We ran r²SCAN on Pb4SSe2Te (P4mm) and found that its volume is 31 Å³/atom.
When SnZnKRb (P2_1/m) (+1.2% biaxial strain in the (001) plane) is calculated with PBEsol, the volume is 36 Å³/atom.
When Ba2NCl (R-3m) is calculated with rSCAN, the volume is 28 Å³/atom.
We ran r²SCAN on Ag2SiSe2Te (Cmc21) and found that its volume is 27 Å³/atom.
When GaCd2CuSe4 (I-4) is calculated with LDA, the volume is 24 Å³/atom.
When CdCu2GeS2Te2 (Fmm2) is calculated with SevenNet-l3i5 (machine-learned potential), the volume is 25 Å³/atom.
We ran LDA on ordered Fe3Sn0.5Ge0.5 (P4/mmm) and found that its volume is 12 Å³/atom.
When PtZrBa (P4/nmm) is calculated with MACE-MPA-0 (machine-learned potential), the volume is 30 Å³/atom.
When Ga2InB2As5 (R3m) (at 3 GPa) is calculated with PBEsol, the volume is 19 Å³/atom.
When zinc-blende aluminum nitride (-3% uniaxial strain along [110]) is calculated with optB88-vdW, the volume is 10 Å³/atom. Experimentally, unstrained AlN (P63mc) has a volume of 10.43 Å³/atom (diffraction).
When CuPt (Pmma) is calculated with HSE06, the volume is 14 Å³/atom.
When bismuth indate (Cm) is calculated with PBEsol, the volume is 16 Å³/atom. When BiInO3 (Pna21) is measured, the volume is 13.99 Å³/atom (diffraction).
When CaPbF6 (R-3) is calculated with r²SCAN, the volume is 13 Å³/atom.
We ran SevenNet-l3i5 (machine-learned potential) on SrSiN2 (I-42d) and found that its volume is 13 Å³/atom. Experiment gives SrSiN2 (P21/c) a volume of 13.71 Å³/atom (150 K, diffraction).
We ran rVV10 on TaGaOCl4 (C2) and found that its volume is 23 Å³/atom.
We ran MS1 on alpha-tin(II) telluride and found that its volume is 32 Å³/atom. When SnTe (Fm-3m) is measured, the volume is 31.11 Å³/atom (diffraction).
When HfZrBr5Cl (Cm) is calculated with HSE06+D3(BJ), the volume is 29 Å³/atom.
When ScYF6 (Fm-3m) is calculated with PET-MAD-S 1.6 (machine-learned potential), the volume is 18 Å³/atom.
When Fe4RuTa (F-43m) is calculated with r²SCAN, the volume is 13 Å³/atom.
When InZnZr2Sc8 (I4/mmm) is calculated with r2SCAN+SOC, the volume is 23 Å³/atom.
When Nb2Zr2CB3 (Cmmm) is calculated with PBEsol, the volume is 13 Å³/atom.
When Sn2HfGeO8 (Cmm2) is calculated with PET-OMat-S (machine-learned potential), the volume is 12 Å³/atom.
We ran PBEsol on NiRu2Mo (P4/mmm) and found that its volume is 13 Å³/atom.
When Ga2InP3 (I-4m2) (at 4 GPa) is calculated with r²SCAN, the volume is 21 Å³/atom.
We ran r²SCAN on Al2GaIn3N6 (P3m1) (+1.2% biaxial strain in the (0001) plane) and found that its volume is 13 Å³/atom.
We ran PET-OMat-S+D3(BJ) (machine-learned potential) on HgSb2S4 (C2/m) and found that its volume is 24 Å³/atom.
When Al6Cu (C2/m) is calculated with r²SCAN, the volume is 15 Å³/atom.
When AuRbC2 (P4_2/mmc) is calculated with PBEsol, the volume is 26 Å³/atom.
We ran mBEEF on TiO2-II (Pbcn) (+2.4% uniaxial strain along [010]) and found that its volume is 10 Å³/atom. Experimentally, unstrained TiO2 (P42/mnm) has a volume of 10.40 Å³/atom (diffraction).
We ran PBEsol on chalcostibite copper antimony disulfide (Pnma) (+1.5% uniaxial strain along [100]) and found that its volume is 20 Å³/atom. In the lab, unstrained CuSbS2 (Pnma) shows a volume of 20.69 Å³/atom (diffraction).
When MoTiV2Si4 (Pm) is calculated with PBEsol, the volume is 14 Å³/atom.
We ran r²SCAN on Al2In2PAs3 (C2/m) and found that its volume is 20 Å³/atom.